Simulation summary

crystal; symmetry; system; method; remark; result; experiment
SnPbRb₂IBr₅; #47; -; MACE-MPA-0 (machine-learned potential); without LO-TO splitting; top zone-centre optical mode 173 cm-1; -
Ga2TeSe; P-6m2; -; hybrid DFT (HSE06); -; calculated minimum direct energy gap 0.895 eV; GaTe0.5Se0.5 (alloy, monoclinic, C2/m): band gap 1.8 eV (nanostructure, photoluminescence)
CuAgI₂; #166; -; PET-OMat-S (machine-learned potential); -; enthalpy of formation -0.14 eV per atom; -
PdPt₃Ge₂Si₂; #6; ε_[001] = -0.8%, uniaxial; MS2; -; calculated VBM–CBM gap 0.00 eV; -
ZrW2TiSi4; Pm; +3% shear strain between [010] and [001]; MACE-MPA-0 (machine-learned potential); doubtful: it relaxed to a cell whose proportions differ from the given one's by over 8%; "strain energy per atom 4.258 meV atom⁻¹; shear stress σs 3.054 GPa"; -
PdAg₂O₂; #71; -; DFT (PBE); -; "unit-cell edge length a 3.045 Å; unit cell dimension b 4.565 Å; cell parameter along the c axis 10.23 Å; density 8.269 g/cc; mean nearest-neighbour (NN) spacing 2.150 Å; shortest bond length from Pd to its first coordination sphere 2.061 Å"; a = 3.008 Å (X-ray powder diffraction, on the paper's own axes)
CeRu2Si2; I4/mmm; -1% biaxial strain in the (001) plane; DFT (r2SCAN); -; "strain energy per atom 4.017 meV atom⁻¹; mean biaxial stress (tension positive) -3.596 GPa"; -
HgCd₃S₂Se₂; #6; -; PET-OMat-S (machine-learned potential); -; compression modulus 48 GPa; -
ZrLaNO₂; #51; -; DFT (r2SCAN); -; electron effective mass m* 0.55 m_e; -
ordered Ta₀.₅Nb₀.₅Cr₂; #216; -; DFT (PBEsol); -; enthalpy of formation -0.08 eV per atom; -
ZnHgMgTe₃; #20; -; DFT (PBE); -; electron effective mass m* 0.09 m_e; -
NiCo₂Fe; #123; -0.5% (100) biaxial strain; DFT (PBEsol); -; "cell parameter along the c axis 3.486 Å; density 9.167 g/cc; mean nearest-neighbour (NN) spacing 2.454 Å; shortest bond length from Co to its first coordination sphere 2.454 Å; maximum first-shell bond length around cobalt 2.468 Å; strain component in the direction normal to (100) 0.633 %"; -